Compound; Symmetry; System; experiment; Functional; Remark; Result
Al2BN2P; Imm2, no. 44; -; -; DFT-PBEsol; -; effective mass of electrons 0.32 m_0
SrAg2Al2; I4/mmm; -; -; DFT-PBEsol; -; bulk modulus B_0 63 GPa
antiperovskite SnSc3C; -; -; -; DFT-PBEsol; -; formation energy per atom -0.87 eV atom⁻¹
YInSc3N5; Imm2, no. 44; -; -; DFT-PBEsol; -; "speed of sound (shear waves, polycrystal) 4.809 km/s; elastic Debye temperature θ_D 690.9 K"
BeTe; P4/nmm; -; BeTe (F-43m): highest zone-centre phonon 461 cm⁻¹ (film, Raman scattering); rev-vdW-DF2; without LO-TO splitting; highest Γ-point phonon frequency 540 1/cm
Rb2InBiCl6; R3; -; -; DFT (r2SCAN); -; volume per atom 35.2 Å3/atom
tetragonal silicon(IV) sulfide; I-42d, no. 122; (100)-plane biaxial strain: +1.6%; unstrained SiS2 (I-42d): volume 21.34 Å³/atom (diffraction); DFT (r2SCAN); -; volume per atom 22.8 Å3/atom
lanthanum orthotantalate; Cmc21, no. 36; biaxially strained by +3% in the (100) plane, cell otherwise fixed; unstrained LaTaO4 (P21/c): highest zone-centre phonon 832 cm⁻¹ (polycrystal, 97.5% dense, infrared reflectivity fit); PET-MAD-S 1.6 (machine-learned potential); without LO-TO splitting; highest Γ-point phonon frequency 785 1/cm